compound, space group, system, method, remark, result, experimental value
orthorhombic Pd2GeSi, #31, "(100) surface, 3.4 Å film", DFT (PBE), -, vacuum work function 4.9 eV, -
monoclinic ZrHfSe4, #12, "nanosheet, 2 layers", r²SCAN+rVV10, -, calculated Eg 0.8 eV, -
TiAuCu2, P4/mmm, "(110) surface, 6.7 Å film", DFT (PBEsol), -, total magnetic moment per atom 0.2 μB per atom, -
tetragonal Ga3Zr, #139, -, DFT (r2SCAN), -, cell length a 3.884 Å; length of lattice vector c 9.114 Å, "a = 3.971, c = 8.729 Å (diffraction)"
C40 TaSi2, #180, "(0001) surface, 6.6 Å film", DFT (PBEsol), -, N(E) within ~0.2 eV of EF 0.867 states/eV per atom, -
Hf2Zr3C2N3, Immm, -, vdW-DF-C09, -, N(E) within ~0.4 eV of EF 0.247 states/eV per atom, -
orthorhombic Sn8AuIn, #21, -, DFT (PBE), -, average distance between In and its 8 nearest neighbours 3.115 Å, -
hexagonal NaK2Sb, #186, -, DFT (r2SCAN), -, CBM effective mass 0.14 mₑ, -
monoclinic MoW2S6, #8, "neutral vacancy on the W sublattice (site 1 of 2), 27-atom cell", PBE+D3(BJ), "doubtful: the moment doesn't fit the electron count, so bands are partly filled on this k-mesh", total magnetic moment per cell 0.641 Bohr magnetons; maximum site-projected spin moment 0.119 Bohr magnetons, -
WMoGeSi3, Amm2, "(010) surface, 6.8 Å film", DFT (PBEsol), -, N(E) within ~0.2 eV of EF 0.661 states/eV per atom, -
monoclinic Sb4Se3Te3, #6, "nanosheet, 1 layer", DFT (LDA), doubtful, ionization potential (IP) 5.1 eV, -
hexagonal CoMnGe, #194, -, MACE-MPA-0 (machine-learned potential), -, ΔHf -0.2 eV per atom, -